DFT results

compound  symmetry  theory  result  lab value
AlTbSi2(0001) slab  P-3m1  r²SCAN  surface energy σ 0.80 J m-2  -
Pt6FeTa  P4/mmm  r²SCAN  formation enthalpy -0.49 eV per atom  -
RbCaAs  P4/nmm  r2SCAN+rVV10  lattice thermal conductivity along the a axis at 300 K from the Boltzmann transport equation with r2SCAN 2.23 W/(m K); lattice thermal conductivity along the b axis at 300 K (BTE, r2SCAN) 2.23 W/(m K); κph ∥ c (300 K, BTE, r2SCAN) 1.04 W/(m K); phonon MFP at 50% of cumulative κL at 300 K from the Boltzmann transport equation with r2SCAN 5.5 nm; isotope-pure κph at T = 300 K, averaged over directions (BTE, r2SCAN) 1.86 W/(m K); four-phonon scattering fraction for heat-carrying modes at 300 K from the Boltzmann transport equation with r2SCAN 16.1 %  -
orthorhombic distrontium silicide  -  HSEsol, of the electrons alone, at long wavelengths  refractive index anisotropy (Δn) 0.113; refr. index 3.507  -
Bi3AsSe2  C2/c  r2SCAN+rVV10  magnetic moment per atom 0.00 μB/atom  -
BiK3As6Se12  P-3  r2SCAN+rVV10  B0 19 GPa  -
MoRbSbO6  Ima2  r²SCAN  calculated energy gap 2.87 eV  -
GeAsTe3(10-1) slab  P2_1/m  r2SCAN+rVV10  WF 4.92 eV  -
VCu3Te2S2  Cmm2  Boltzmann equation in r2SCAN+rVV10  fractional contribution of intermode tunnelling to κph at T = 300 K from the phonon Boltzmann equation in r2SCAN 0.45 %; highest-to-lowest directional ratio of lattice thermal conductivity κl at 300 K obtained by solving the BTE with r2SCAN force constants 1.15; smallest principal value of the lattice thermal conductivity tensor at 300 K from the Boltzmann transport equation with r²SCAN 7.97 W/(m K); average frequency-normalised phonon broadening at 300 K from r2SCAN including dispersion interactions 1.4 %; r²SCAN+rVV10 κl,avg at T = 300 K 8.64 W/(m K)  -
BiZrO4  P-1  Boltzmann equation in r2SCAN  fractional contribution of intermode tunnelling to κph at T = 300 K from the phonon Boltzmann equation in r2SCAN 23.45 %; highest-to-lowest directional ratio of lattice thermal conductivity κl at 300 K obtained by solving the BTE with r2SCAN force constants 1.18; smallest principal value of the lattice thermal conductivity tensor at 300 K from the Boltzmann transport equation with r²SCAN 2.13 W/(m K); r2SCAN BTE mode-averaged phonon linewidth normalized by frequency at 300 K 3.16 %; average κL (r2SCAN, 300 K) 2.3 W/(m K)  -
FeCrP  Pnma  r²SCAN  volume 11.4 Å3/atom  volume = 11.55 Å³/atom (diffraction)
xenotime-type scandium orthoarsenate  -  r2SCAN+rVV10  volume 11.4 Å3/atom  -